DFT results

Calculations on GeO2 (space group C2/c) ((001) biaxial strain, ε = +0.5%) with PBEsol+D3(BJ) (remark: doubtful) yield a directionally averaged hole effective mass (harmonic mean) of 5.309 m₀.

When SnP3 (R-3m) is measured, the volume is 20.65 Å³/atom (diffraction). With PET-MAD-S 1.6 (machine-learned potential), we obtain for SnP3 (space group R-3m) a V/N of 20.9 Å3/atom.

Calculations on Y2SSe2 (space group P-6m2) (+2% biaxial strain in the (0001) plane, other dimensions held) with GW (G0W0@PBE) yield a calculated min. direct gap of 2.793 eV.

With GFN1-xTB (tight binding), we obtain for CuPt-ordered GaAlAs2 (space group R3m) a bulk modulus K of 61 GPa.

Calculations on PdAuSn2 (space group P-3m1) (+2% [0001] uniaxial strain) with CHGNet 0.3.0 (machine-learned potential) yield a V/N of 22.1 Å3/atom.

As measured, unstrained GeSb4Te7 (hexagonal, P-3m1) has a = 4.21, c = 23.65 Å. As measured, unstrained GeSb4Te7 (trigonal, P-3m1) has a density of 6.503 g/cm³ (calculated from lattice parameters). Calculations on hexagonal GeSb4Te7 (space group P-3m1) (-2.4% biaxial strain in the (0001) plane) with rVV10 yield a unit-cell parameter a of 4.273 Å, a lattice parameter c of 24.57 Å, a D_calc of 6.210 g/cm³, an average nearest-neighbor distance of 3.046 Å, a shortest Sb nearest-neighbour distance of 3.031 Å and a distance from Sb to its farthest first-shell neighbor of 3.229 Å.

Calculations on aragonite (CaCO3) with DFT-PBEsol yield a calculated min. direct gap of 4.091 eV.

Calculations on Ti3C2Ge MAX phase ([1-100] axis strained by -3%, remaining dimensions unchanged) with DFT-PBE yield a N(E) within ~0.4 eV of E_F of 0.305 states/eV per atom.

With rev-vdW-DF2, we obtain for Sn3ZnO4 (space group R3m) a calculated bandgap of 1.20 eV.

With DFT-PBEsol, we obtain for CdGeBi4P2 (space group P-6m2) (at 3 gigapascals) a unit-cell parameter a of 3.924 Å, a lattice parameter c of 14.73 Å, a D_calc of 9.157 g/cm³, an average nearest-neighbor distance of 2.870 Å and a mean radius of the first coordination shell around the bismuth site of 2.862 Å.

Calculations on ordered In0.5Al0.5As0.5Sb0.5 (space group R3m) with B3LYP yield a calculated bandgap of 0.85 eV.

Calculations on MoNi (space group P-6m2) with DFT-PBEsol yield a basal-plane ρλ of 5.221 10⁻¹⁶ Ω m² and an out-of-plane (c-axis) ρλ product of 6.528 10⁻¹⁶ Ω m².

Calculations on Ir2CoNi5Si8 (space group Pm) (-1% [010] uniaxial strain) with DFT-PBE yield a V/N of 12.8 Å3/atom.

With HSE06@PBE, we obtain for LiCaP (space group P-62m) ((0001) biaxial strain, ε = -1%) a calculated min. direct gap of 2.303 eV.

Calculations on ordered TaWGe0.5Si3.5 (space group Imm2) with DFT-r2SCAN yield a V/N of 14.1 Å3/atom.

Calculations on WMoS4 (space group C2/m) (at 1.5 GPa) with PBE+D3(BJ) yield a directionally averaged hole effective mass (harmonic mean) of 0.633 m₀.